{"compound": "chalcopyrite copper gallium sulfide(110)", "system": "7.6 Å thick layer", "method": "GGA-PBE", "calculated smallest direct gap [eV]": 1.350, "experiment": "bulk CuGaS2 (chalcopyrite, I-42d): band gap = 2.4 eV (300 K)"}
{"compound": "Cu2InAlO4(010)", "space_group": "C2/m, No. 12", "system": "7.6 Å thick layer", "method": "vdW-DF-C09", "calculated smallest direct gap [eV]": 0.335}
{"compound": "AlInGa4As6(010)", "space_group": "Cm, No. 8", "system": "12.2 Å thick layer", "method": "GGA-PBEsol", "calculated smallest direct gap [eV]": 1.083}
{"compound": "WSSe", "space_group": "R3m, No. 160", "system": "nanosheet, 3 monolayers", "method": "PBE+D3(BJ)", "calculated smallest direct gap [eV]": 0.703, "experiment": "WSSe (alloy, P63/mmc): optical gap = 1.77 eV (1 layer, micro-photoluminescence peak)"}
{"compound": "tin monoxide", "space_group": "Pmn21, No. 31", "system": "nanosheet, 2 monolayers", "method": "HSE06@PBE", "calculated smallest direct gap [eV]": 3.279, "experiment": "bulk SnO (P4/nmm): smallest direct gap = 2.27 eV"}
{"compound": "BaSrF2Cl2", "space_group": "Imma", "method": "revTPSS", "calculated smallest direct gap [eV]": 5.800}
{"compound": "zinc-blende gallium arsenide(110)", "system": "4.1 Å thick layer", "method": "WC+SOC", "calculated smallest direct gap [eV]": 1.703, "experiment": "bulk GaAs (F-43m): band gap = 1.43 eV (bulk)"}
{"compound": "α-cristobalite SiO2", "space_group": "P41212", "system": "(001) surface, 5.3 Å film", "method": "HSE06@PBE", "calculated smallest direct gap [eV]": 5.268, "experiment": "bulk SiO2 (P42/mnm): optical gap = 8.75 eV (single crystal, 290 K, optical absorption threshold)"}
{"compound": "InGaS2", "space_group": "P-3m1, No. 164", "system": "nanosheet, 2 monolayers", "method": "HSEsol", "calculated smallest direct gap [eV]": 2.434}
{"compound": "rock-salt NaCl", "space_group": "Fm-3m", "system": "(110) surface, 11.9 Å film", "method": "GGA-PBEsol", "calculated smallest direct gap [eV]": 4.354, "experiment": "bulk NaCl (Fm-3m): band gap = 9.1 eV"}
{"compound": "HZO", "space_group": "I41/a, No. 88", "method": "WC", "calculated smallest direct gap [eV]": 4.227}
{"compound": "ZnSnN2", "space_group": "R3m", "system": "(11-20) surface, 6.8 Å film", "method": "HSE", "calculated smallest direct gap [eV]": 0.877}
{"compound": "Ba2CaB2O6", "space_group": "C2/m, No. 12", "method": "HSE06@PBE", "calculated smallest direct gap [eV]": 6.007}
{"compound": "KNaSe(100)", "space_group": "Pnma, No. 62", "system": "8.1 Å thick layer", "method": "r²SCAN", "calculated smallest direct gap [eV]": 2.138}
{"compound": "Ga3Sc2AlN6", "space_group": "P31m", "system": "(10-10) surface, 9.9 Å film", "method": "GGA-PBEsol", "calculated smallest direct gap [eV]": 2.013}
{"compound": "CdMgSSe", "space_group": "R3m, No. 160", "method": "LAK", "calculated smallest direct gap [eV]": 2.492}
{"compound": "Ge4SSeTe2", "space_group": "Pm, No. 6", "system": "nanosheet, 2 monolayers", "method": "HSE06@PBE", "calculated smallest direct gap [eV]": 0.698}
{"compound": "GeSiO4(100)", "space_group": "Cmmm, No. 65", "system": "12.3 Å thick layer", "method": "GGA-PBEsol", "calculated smallest direct gap [eV]": 2.950}
{"compound": "Al2PAs(11-20)", "space_group": "P3m1, No. 156", "system": "9.8 Å thick layer", "method": "HSE06@PBE", "calculated smallest direct gap [eV]": 2.484}
{"compound": "HfSn3O8", "space_group": "Cmmm, No. 65", "method": "HSE06@PBE", "calculated smallest direct gap [eV]": 3.316}
{"compound": "MgSnSSe(11-20)", "space_group": "R3m, No. 160", "system": "3.9 Å thick layer", "method": "HSE06@PBE", "calculated smallest direct gap [eV]": 3.230}
{"compound": "Zn3SSeTe(010)", "space_group": "Cm, No. 8", "system": "8.2 Å thick layer", "method": "PBE+D3(BJ)", "calculated smallest direct gap [eV]": 1.974}
{"compound": "berndtite (tin disulfide)", "space_group": "P-3m1, No. 164", "system": "nanosheet, 4 monolayers", "method": "revPBE+D3(BJ)", "calculated smallest direct gap [eV]": 1.649, "experiment": "bulk SnS2 (CdI2 type (C6), P-3m1): smallest direct gap = 2.88 eV (direct transition, optical absorption)"}
{"compound": "diamond cubic silicon(110)", "space_group": "Fd-3m, No. 227", "system": "9.6 Å thick hydrogen-passivated film", "method": "WC", "calculated smallest direct gap [eV]": 0.941, "experiment": "bulk Si (diamond, Fd-3m): smallest direct gap = 3.4 eV (approximate)"}
{"compound": "HfZrS4(100)", "space_group": "I-4m2, No. 119", "system": "10.1 Å thick layer", "method": "HSE06@PBE", "calculated smallest direct gap [eV]": 2.494}
{"compound": "LaBiAl2O6(100)", "space_group": "I-42m, No. 121", "system": "5.4 Å thick layer", "method": "GGA-PBE", "calculated smallest direct gap [eV]": 3.353}
{"compound": "InGaAl2N4", "space_group": "P3m1, No. 156", "method": "GGA-PBE", "calculated smallest direct gap [eV]": 1.180}
{"compound": "zirconium germanate(010)", "space_group": "Cmmm, No. 65", "system": "10.1 Å thick layer", "method": "HSE06@PBE", "calculated smallest direct gap [eV]": 2.555}
{"compound": "ScGe2SbSe5", "space_group": "P3m1, No. 156", "method": "MS2", "calculated smallest direct gap [eV]": 0.702}
{"compound": "ZnWO4", "space_group": "P2/c", "method": "HSE", "calculated smallest direct gap [eV]": 4.300}
{"compound": "strontium magnesium fluoride(010)", "space_group": "Cmc21, No. 36", "system": "7.4 Å thick layer", "method": "PBE0@PBE", "calculated smallest direct gap [eV]": 9.208}
{"compound": "aluminum hydride(010)", "space_group": "Pnnm, No. 58", "system": "7.3 Å thick layer", "method": "revPBE+D3(BJ)", "remark": "doubtful: the cells may differ in a second way, such as a distortion that only some of them made, so their differences needn't come from the stated change", "calculated smallest direct gap [eV]": 3.073, "experiment": "bulk AlH3 (R-3c): optical gap = 3.72 eV (powder, UV-vis diffuse reflectance absorption edge)"}